First-principles data

Q: What does DFT-PBE give for IrMoO₅ in Amm2 (biaxially strained by -1.6% in the (001) plane)?
A: The atomic volume is 12.9 Å³ per atom.

Task: estimate the rVV10 result for SnBiBr in P3m1.
Answer: minimum optical phonon frequency ω_min at the Γ point (imaginary modes negative) 45.76 cm^-1

Q: What does GFN1-xTB (tight binding) give for W2Mo2Se7Te in Cm (+1.5% biaxial strain in the (100) plane) (remark: doubtful: it relaxed to a cell whose proportions differ from the given one's by over 8%)?
A: The theoretical direct band gap is 1.337 eV.

Task: estimate the SevenNet-0 (machine-learned potential) result for SnGe₃SeTe₃ in Cm (biaxially strained by +2% in the (001) plane).
Answer: energy relative to the unstrained structure 1.874 meV atom⁻¹ and ⟨σ_∥⟩ (tension positive) 0.136 GPa

Task: estimate the WC result for Ga3AlN4 in P3m1 (+1% biaxial strain in the (0001) plane).
Answer: theoretical direct band gap 2.389 eV
As measured, Ga3AlN4 (alloy, P63mc) has a band gap of 3.95 eV (film, 106 nm, 300 K, spectroscopic ellipsometry).

Task: estimate the rev-vdW-DF2 result for SnGeSSe in Pmc21 (+2% biaxial strain in the (001) plane).
Answer: theoretical E_gap 0.68 eV

Q: What does DFT (LDA) give for beta-Zn2V2O7 in C2/m (-2.4% uniaxial strain along [100]) (remark: doubtful)?
A: The hole effective mass (harmonic mean over directions) is 2.814 m0.

Task: estimate the optB88-vdW result for Ta₂NbC₃ in P6̄m2 (-2% [0001] uniaxial strain).
Answer: electronic density of states near the Fermi level (within about 0.4 eV) 0.422 states/eV per atom

Task: estimate the DFT-PBE result for tetragonal perovskite BaTiO₃ (under biaxial strain of -3.6% in the (001) plane, other dimensions fixed) (remark: without LO-TO splitting).
Answer: highest phonon wavenumber at q = 0 (without LO–TO splitting) 577 cm^-1
In the lab, unstrained BaTiO3 (P4mm) shows a highest zone-centre phonon of 519 cm⁻¹ (polycrystal, Raman).

Q: What does DFT-PBE give for HfWO5 in I4mm (remark: doubtful)?
A: The hole effective mass (harmonic mean over directions) is 1.609 m0.

Q: What does DFT-PBE give for CuAlTi₂O₆ in R3 (-3% [11̄00] uniaxial strain)?
A: The atomic volume is 10.0 Å³ per atom.

Task: estimate the MACE-MPA-0 (machine-learned potential) result for CaAgAs in P6₃/mmc.
Answer: bulk modulus 51 GPa

Task: estimate the DFT-PBE result for CrTiWN₃ in P3m1 (remark: doubtful).
Answer: density 9.571 g/cm3, mean nearest-neighbour (NN) spacing 2.075 angstrom, lattice parameter a 2.927 angstrom, c 15.23 angstrom and W-site bond length averaged over the 6 nearest neighbours 2.193 angstrom

Q: What does DFT (r2SCAN) give for rock salt CaS?
A: The atomic volume is 23.2 Å³ per atom.
Measurements on it find a volume of 23.03 Å³/atom (diffraction).

Task: estimate the DFT-PBEsol result for KYCrO₃ in Imm2 (remark: not the ground state).
Answer: atomic volume 13.2 Å³ per atom

Task: estimate the DFT-PBE result for Ga₅P₃As₂ in R3m (-1.5% [11̄00] uniaxial strain).
Answer: atomic volume 21.8 Å³ per atom

Task: estimate the DFT (r2SCAN) result for alpha′-FeCo.
Answer: atomic volume 11.4 Å³ per atom
Measurements on FeCo (Pm-3m) find a volume of 11.66 Å³/atom (diffraction).

Task: estimate the AM05 result for TaNbSe5 in Cmcm (at 3 GPa).
Answer: electronic density of states near the Fermi level (within about 0.4 eV) 0.477 states/eV per atom

Q: What does DFT-PBE give for Ga₃NPAs in P3m1 (biaxially strained by -1.2% in the (112̄0) plane)?
A: The strain along the (112̄0) plane normal is 0.979 %.

Q: What does DFT (LDA) give for CdSnO₂ in P4mm?
A: The theoretical E_gap is 0.58 eV.

Q: What does DFT-PBE give for GeSi₄ in R3m (+1.5% [112̄0] uniaxial strain)?
A: The hole effective mass (harmonic mean over directions) is 0.194 m0.

Q: What does DFT (r2SCAN) give for HfVO₄ in Pc?
A: The maximum local spin moment is 1.023 Bohr magnetons.

Q: What does PBE+D3(BJ) give for W₃MoS₂Se₆ in P3m1 (-3% [11̄00] uniaxial strain)?
A: The energy relative to the unstrained structure is 11.65 meV atom⁻¹ and the uniaxial normal stress (compression negative) is -6.533 GPa.

Q: What does PET-OMAD-S (machine-learned potential) give for Ca6PBiCl6 in P4/mmm?
A: The minimum optical phonon frequency ω_min at the Γ point (imaginary modes negative) is 47.06 cm^-1.